[r²SCAN+D4] marcasite CrSb2: E_f = -0.11 eV per atom
[r²SCAN with independent particles and G0W0's gap, at long wavelengths] rock-salt AgCl [Fm-3m], on the r2SCAN structure: refractive index = 2.03, birefringence = 0.000 [observed: refractive index = 2.071 (chlorargyrite, at 589 nm)]
[revPBE+D3] NaB15 [Imma]: E_f = -0.06 eV per atom
[HSE06] paratellurite (TeO2) (remark: of the electrons alone, at long wavelengths): refractive index = 2.13, birefringence = 0.119 [observed: refractive index = 2.26 (at 633 nm), size of the birefringence = 0.16 (paratellurite, single crystal, at 589 nm)]
[BEEF-vdW] NiO [Fm-3m]: average volume per atom = 9.4 Å³ per atom [observed: volume = 9.08 Å³/atom (diffraction)]
[vdW-DF3-opt2] Heusler Pd2ZrAl: cell length a = 6.419 Å [observed: a = 6.39 Å (L2_1, polycrystal, powder XRD Rietveld)]
[LC-ωPBE] RbCuZrS3 [Cmcm], on the r2SCAN structure: calculated bandgap = 6.11 eV [observed: band gap = 1.44 eV (diffuse reflectance)]
[revPBE+D3] MnWO4 [P2/c] (remark: D3 may have made this false; without LO-TO splitting): highest phonon wavenumber at q = 0 (without LO–TO splitting) = 796 cm^-1 [observed: highest zone-centre phonon = 885 cm⁻¹ (wolframite, highest Raman-active mode (Ag); infrared modes not listed, Raman spectroscopy)]
[revPBE] CaBi2 [Cmcm]: average volume per atom = 32.4 Å³ per atom [observed: volume = 30.82 Å³/atom (diffraction)]
[optB88-vdW] CsSnI3 [Pnma] (remark: it relaxed far from the starting structure): cell length a = 8.973 Å, lattice constant b = 12.410 Å, c-axis lattice parameter = 8.288 Å [observed: a = 10.35, b = 4.763, c = 17.684 Å (300 K, diffraction, on the paper's own axes)]
[vdW-DF3-opt2] LiV3O8 [P2_1/m]: average volume per atom = 11.2 Å³ per atom [observed: volume = 11.48 Å³/atom (diffraction)]
[vdW-DF2] LiAlO2 [P41212]: cell length a = 5.263 Å, c-axis lattice parameter = 6.314 Å [observed: a = 5.159, c = 6.27 Å (345 K, diffraction)]
[optB88-vdW] Ruddlesden-Popper Sr2TiO4 [I4/mmm]: average volume per atom = 13.7 Å³ per atom [observed: volume = 13.58 Å³/atom (diffraction)]
[rev-vdW-DF2] MoF5 [C2/m]: E_f = -2.54 eV per atom [observed: formation enthalpy = -1387 kJ/mol (alkaline hydrolysis calorimetry)]
[r2SCAN] LiNb3O8 [P2_1/c], r2SCAN+rVV10 optimized structure: high-frequency dielectric constant = 5.20
[optB88-vdW] CaAl2Si2O7(OH)2·H2O [Cmcm]: calculated bandgap = 5.30 eV